At the HSE06 hybrid DFT level, tetragonal CaScAs [No. 129] shows a calculated band gap of 0.00 eV. At the GW (G₀W₀@r2SCAN) level, CuAlSTe [Cc] (+3% biaxial strain in the (001) plane, other dimensions held) shows a calculated band gap of 1.88 eV. According to SOGGA11-X, monoclinic Cd₃ZnO₄ [No. 6] ([001], [010] shear strain component = +5.4%) has a calculated band gap of 3.18 eV. When unstrained Cd3ZnO4 (alloy, Fm-3m) is measured, the optical gap is 2.8 eV. According to HSE06 hybrid DFT, rhombohedral Be₃MgSeTe₃ [No. 160] (-2.4% strain along [0001], no Poisson relaxation) has a calculated band gap of 2.28 eV. At the HSE06 hybrid DFT level, tetragonal Rh₈PdPt [No. 83] shows a calculated band gap of 0.00 eV. At the HSE06 hybrid DFT level, tetragonal TaRh₂Ru [No. 123] (cell parameters taken from TaRh₂Ni) shows a calculated band gap of 0.00 eV. According to HSE06 hybrid DFT, orthorhombic NbAu₂ [No. 71] has a calculated band gap of 0.00 eV. According to DFT-LDA, SnCdZn6Se8 [P-42m] has a calculated band gap of 0.00 eV.